Computed values

| Crystal | Symmetry | System | Theory | Remark | Average volume per atom [Å³/atom] | expt. |
|---|---|---|---|---|---|---|
| Au3GaIn2O6 | C2/m | - | r²SCAN | - | 13.8 | - |
| BaMgAg2Ga | Imm2 | - | HSE06 | doubtful: it relaxed to a cell whose proportions differ from the given one's by over 8% | 25.6 | - |
| AsLa2Te | P4/mmm | - | LDA | - | 29.9 | - |
| AlN2Sc | I4_1/amd | - | PET-OMat-S (machine-learned potential) | - | 10.1 | - |
| Cu2Pd2Sn | I4mm | - | vdW-DF-cx | - | 14.9 | - |
| Co4NiPdY6 | I4/mmm | +2.4% uniaxial strain along [100] | PBEsol | - | 18.7 | - |
| Zn2AlNO2 | Cmc21 | - | r²SCAN | - | 11.3 | - |
| Al5GaN5P | P3m1 | +1% biaxial strain in the (0001) plane | MACE-MPA-0 (machine-learned potential) | - | 12.1 | - |
| H6IrNaSr | F-43m | - | PBEsol | - | 11.2 | - |
| orthorhombic zinc germanium nitride | - | +1.5% biaxial strain in the (001) plane | MACE-MPA-0 (machine-learned potential) | - | 12.1 | unstrained ZnGeN2 (Pna21): volume 11.40 Å³/atom (diffraction) |
| Al4SSe2Te | Pm | - | HSE06+D3(BJ) | - | 24.7 | - |
| Zr2CuSn | P4/mmm | - | SevenNet-l3i5 (machine-learned potential) | - | 19.9 | - |
| CdCu2MgO4 | R3m | - | PBEsol | doubtful | 12.4 | - |
| WRu2Ni | I4/mmm | - | r²SCAN | - | 13.4 | - |
| O8V2W | Cm | - | PBEsol | - | 12.8 | - |
| Al4CuIr | R-3m | - | HSE06 | - | 16.5 | - |
| CuP3Si2 | Imm2 | at 9 GPa | SOGGA | - | 16.3 | - |
| cesium cyanide | Pmmn | - | N12 | - | 31.6 | - |
| AuInNiPd | Pmmm | - | PBEsol | - | 15.3 | - |
| silver zinc tin sulfide | I-42m | - | N12-SX | - | 23.0 | - |
| titanium orthosilicate | F-43m | - | rigid-ion Morse (force field) | - | 20.0 | - |
| RuSi2Ti2 | P4/mbm | - | MS-B86bl | - | 14.6 | - |
| BaMoBiO6 | P312 | - | rMS-RPBEl | - | 17.4 | - |
| Ti2GaGe3 | Amm2 | +2.4% biaxial strain in the (001) plane | mBEEF | - | 16.2 | - |
| AlAsInP | P3m1 | at 3 GPa | GFN1-xTB (tight binding) | - | 22.8 | - |
| Ge3Nb4SiZr4 | I4mm | - | PET-MAD-S 1.6 (machine-learned potential) | - | 18.7 | - |
| L12 Pd3Ti | Pm-3m | -1.5% uniaxial strain along [111] | LAK | - | 15.6 | unstrained Pd3Ti (Pm-3m): volume 13.94 Å³/atom (diffraction) |
| 3R-tungsten disulfide | - | +2.4% uniaxial strain along [1-100] | rev-vdW-DF2 | - | 18.2 | unstrained WS2 (R3m): volume 17.74 Å³/atom (diffraction) |
| Hg2Mg3Se6Zn | P3m1 | - | PET-MAD-S 1.6 (machine-learned potential) | - | 26.9 | - |
| AlGa3O8Zn2 | R-3m | - | SevenNet-l3i5 (machine-learned potential) | - | 10.5 | - |
| Se4Ta5V | Cmmm | - | rVV10 | - | 19.7 | - |
| CaZnCdGaAl | C2 | - | r²SCAN | - | 20.5 | - |